Calculated properties

Mg2Ni3Ga [#166], neutral Mg vacancy defect, 24-atom cell, μi = μi(pure element) by GGA-PBEsol → defect formation enthalpy ΔHf 2.17 eV
VSe2 (vanadium diselenide), vanadium-site Sb in a sheet, biaxial ε∥ = +1.6%, doping level 1 in 12 by GGA-PBEsol (remark: not the ground state) → N(E) within ~0.4 eV of EF 0.610 states/eV per atom, spin polarisation near the Fermi level -3.02 %, total magnetization of the cell 5.779 μ_B, maximum local spin moment 0.520 μ_B
TiPtSi2 [Pmn21] by GGA-PBE → a-axis length 4.047 angstrom, cell length b 5.655 angstrom, cell parameter along the c axis 5.110 angstrom, volumetric mass density 8.495 g/cm³, avg. NN distance rNN 2.564 angstrom, shortest interatomic distance d_min 2.540 angstrom
Ga2TeSe [#156], isolated sheet, layer count 3 by PBE0@PBE → calculated bandgap 1.73 eV [experimental value: GaTe0.5Se0.5 (alloy, monoclinic, C2/m): band gap 1.8 eV (nanostructure, photoluminescence)]
CaC2 (calcium carbide) [#63], (001)-oriented surface, 7.1 Å thick by GGA-PBE → N(E) within ~0.2 eV of EF 0.243 states/eV per atom
TiO (titanium monoxide), (11-20) thin film, thickness t ≈ 8 Å by GGA-PBE → N(E) within ~0.2 eV of EF 0.758 states/eV per atom
WMo(100) slab [#65], 9.4 Å thick by GGA-PBE → N(E) within ~0.2 eV of EF 1.010 states/eV per atom
WSiGe [#65] by DFT-LDA → a-axis length 4.580 angstrom, cell length b 7.948 angstrom, cell parameter along the c axis 4.575 angstrom
BaZnAsF [P4/nmm], neutral Ba vacancy, 32-atom cell by r²SCAN → average outward relaxation of the first-neighbor shell around the defect 0.254 angstrom, maximum displacement of a host atom from its unrelaxed position 0.255 angstrom
Ni4GeSi [#31] by GGA-PBE (remark: doubtful: it includes the strain energy of another functional's geometry) → enthalpy of formation -0.36 eV per atom
HfVS4 [P2/m], sheet, 2 layers by PBE+D3(BJ) → cleavage energy 0.53 J/m^2
Ti2CSi(010) slab [#26], 4.7 Å thick by PET-OMat-S (machine-learned potential) → surface energy 1.92 J/m^2
Li8CeO6 [R-3], neutral O vacancy, 30-atom cell by DFT-LDA (remark: doubtful) → total magnetization of the cell 0.112 μ_B, maximum local spin moment 0.175 μ_B
B1 cesium chloride(001) slab, 10.3 Å thick by HSE06@PBE → E_vac − E_VBM 6.81 eV [experimental value: CsCl (Pm-3m): ionisation energy 7.71 eV (photoelectric threshold)]
TiNb2MoN4 [#187], Mo-site Bi, 1 in every 4 substituted by GGA-PBEsol (remark: doubtful: it includes the strain energy of another functional's geometry) → substitution energy 7.04 eV
HfWTi2O8 [#35], Ti-site Mo (site 2 of 2), 1 in every 4 substituted by GGA-PBE → substitution energy 3.33 eV